Q: What does HSE06 give for a (11-20)-oriented surface of rhombohedral ordered Cd0.2Zn0.8Se0.8Te0.2 in R3m, #160 (6.1 Å thick)?
A: The ionization potential is 6.10 eV.

Task: estimate the vdW-DF-cx result for orthorhombic B4Ta3 in Immm, #71.
Answer: density of states within about 0.4 eV of the Fermi energy 0.272 states/eV per atom

Q: What does PET-OMat-S+D3(BJ) (machine-learned potential) give for Bi3As5Te6 in Pm?
A: The cell volume per atom is 28.5 Å^3/atom.

Q: What does optB88-vdW give for a neutral Ta-on-Hf antisite (site 1 of 2) in Hf2Ta3Mo3C8 in P1 (32-atom cell, from the pure elements) (remark: doubtful: it includes the strain energy of another functional's geometry)?
A: The ΔEf is 0.85 eV.

Q: What does r2SCAN give for the point defect V_{P}^{×} in monoclinic CoO7P2 in C2, #5 (30-atom cell, chemical potentials of the pure elements) (remark: doubtful)?
A: The ΔEf is 12.01 eV.

Q: What does HSE06 give for orthorhombic LaLuNi2Sn in Cmmm, #65 (remark: doubtful: it includes the strain energy of another functional's geometry)?
A: The E_form is -0.59 eV per atom.

Q: What does PBEsol give for monoclinic O6SrV2 in C2/m, #12?
A: The lowest zone-centre optic mode frequency (negative when imaginary) is 92.18 1/cm.

Q: What does HSE06 give for a (1 0 1)-oriented surface of tetragonal Co2PdTi2 in P4/mbm, #127 (9.3 Å thick)?
A: The calculated electronic band gap is 0.00 eV.

Q: What does PBEsol give for tetragonal Ag6As5Ba2 in I4/mmm, #139?
A: The density of states within about 0.4 eV of the Fermi energy is 0.259 states/eV per atom.

Task: estimate the SevenNet-l3i5 (machine-learned potential) result for monoclinic Ag4Cu10NiPt in Pm, #6.
Answer: polycrystalline shear modulus in the Voigt-Reuss-Hill approximation 34.95 GPa, isotropic Young's modulus in the Voigt–Reuss–Hill (VRH) scheme 96.65 GPa, highest zone-center phonon frequency of the computed cell 262.4 1/cm, mixing energy relative to NiAg2Cu5 and PtAg2Cu5 in the R3m structure -10.43 meV atom⁻¹, ν (Hill average) 0.383 and polycrystalline longitudinal elastic wave velocity vl 4.291 km/s

Q: What does r2SCAN give for the point defect Pb_{Pt} in tetragonal Co2Fe2Ni7Pt in P4/mmm, #123 (substitution level 1/4)?
A: The length of lattice vector a is 3.564 angstrom, the cell length c is 10.72 angstrom, the average of the 12 shortest interatomic distances from the doping site is 2.626 angstrom and the volume change per atom is 1.051 %.

Task: estimate the MS-PBEl result for cubic Co2GeMn in Fm-3m, #225.
Answer: density of states within about 0.4 eV of the Fermi energy 0.342 states/eV per atom, spin polarization around the Fermi energy 86.72 % and largest local spin magnetic moment μ_spin 3.134 μB
When it is measured, the ordered moment is 3.25 μB (for Mn, XMCD).

Task: estimate the r2SCAN result for the point defect Vac_{V}^{×} in hexagonal CrN4V2W in P-6m2, #187 (32-atom cell, chemical potentials of the pure elements) (remark: doubtful: the cells may be in different spin or electronic states, so their differences needn't come from the stated change).
Answer: ΔEf 1.93 eV

Task: estimate the r2SCAN+rVV10 result for the point defect Y_{Ba} (18-fold site) in orthorhombic Ba3Ge16Ir4 in Fmmm, #69 (substitution level 1/6).
Answer: density of states within about 0.4 eV of the Fermi energy 0.417 states/eV per atom

Q: What does PET-OMat-S (machine-learned potential) give for a (0 0 1)-oriented surface of tetragonal CrRh2 in I4_1/amd, #141 (11.3 Å thick)?
A: The γ_surf is 2.52 J/m2.

Task: estimate the r2SCAN result for the point defect Sb_{Te} (site 2 of 7) in monoclinic ordered WS0.25Te1.75 in Cm, #8 (substitution level 1/14) (remark: doubtful: it includes the strain energy of another functional's geometry).
Answer: substitution energy 1.19 eV

Q: What does HSE12s give for a (11-20)-oriented surface of rhombohedral LaScSe2 in R-3m, #166 (7.9 Å thick)?
A: The calculated electronic band gap is 0.00 eV.

Task: estimate the HSEsol result for tetragonal Nb14SbTa in P4/mmm, #123.
Answer: density of states within about 0.4 eV of the Fermi energy 0.900 states/eV per atom

Q: What does r2SCAN give for the point defect V_{Sn}^{×} (site 3 of 4) in trigonal AuBi2Cu5Sn4 in P3m1, #156 (36-atom simulation cell)?
A: The density of states within about 0.4 eV of the Fermi energy is 0.365 states/eV per atom.

Q: What does rev-vdW-DF2 give for Bi substituting for Si in Mg2SiTe4 in I-42m (1 in 8)?
A: The calculated maximum bandgap in the neighbourhood of the Fermi energy is 1.144 eV and the calculated E_gap (HOMO-LUMO) is 0.087 eV.

Q: What does SevenNet-l3i5 (machine-learned potential) give for rhombohedral ordered In0.2Al0.8As0.2Sb0.8 in R3m, #160?
A: The cell volume per atom is 30.1 Å^3/atom.

Task: estimate the r2SCAN+SOC result for a (0 1 0)-oriented surface of monoclinic Hf5N2Zr2 in C2/m, #12 (6.6 Å thick).
Answer: workfunction 3.46 eV

Q: What does r2SCAN give for the (11-20) surface of Cd2ZnSSe2 in P3m1 (8.3 Å film)?
A: The γ_surf is 0.37 J/m2.

Task: estimate the HISS result for triclinic Au5PtSb6Sn6 in P1, #1 (middle one of the dopant pairs) (remark: doubtful).
Answer: density of states within about 0.4 eV of the Fermi energy 0.397 states/eV per atom

Q: What does SevenNet-0 (machine-learned potential) give for a neutral Ga-on-Ir antisite in Ti3Ir2CuGaAl2 in Amm2 (27-atom cell, from the pure elements)?
A: The ΔEf is 1.18 eV.

Q: What does HSE06 give for the (010) surface of La2Fe2Al2C in C2/m (8.4 Å film)?
A: The calculated electronic band gap is 0.00 eV.

Q: What does PBEsol give for monoclinic CuIr in C2/m, #12?
A: The calculated electronic band gap is 0.00 eV.

Q: What does r2SCAN give for a (11-20)-oriented surface of trigonal Ga2SrYZn2 in P-3m1, #164 (4.4 Å thick)?
A: The calculated electronic band gap is 0.00 eV.

Q: What does r2SCAN+D3(BJ)-ATM give for the point defect V_{Pd}^{×} (site 1 of 2) in orthorhombic MgPd4Pt in Cmmm, #65 (36-atom simulation cell)?
A: The density of states within about 0.4 eV of the Fermi energy is 0.870 states/eV per atom.

Q: What does PBEsol give for rhombohedral Ca2Ga2LaZn2 in R-3m, #166?
A: The bulk modulus is 31 GPa.

Q: What does r2SCAN give for a (0 0 1)-oriented surface of orthorhombic GeSbY2 in Cmcm, #63 (4.1 Å thick)?
A: The calculated electronic band gap is 0.39 eV.

Q: What does HSE12 give for hexagonal GaO3Y in P6_3cm, #185?
A: The calculated maximum bandgap in the neighbourhood of the Fermi energy is 5.272 eV and the calculated E_gap (HOMO-LUMO) is 5.272 eV.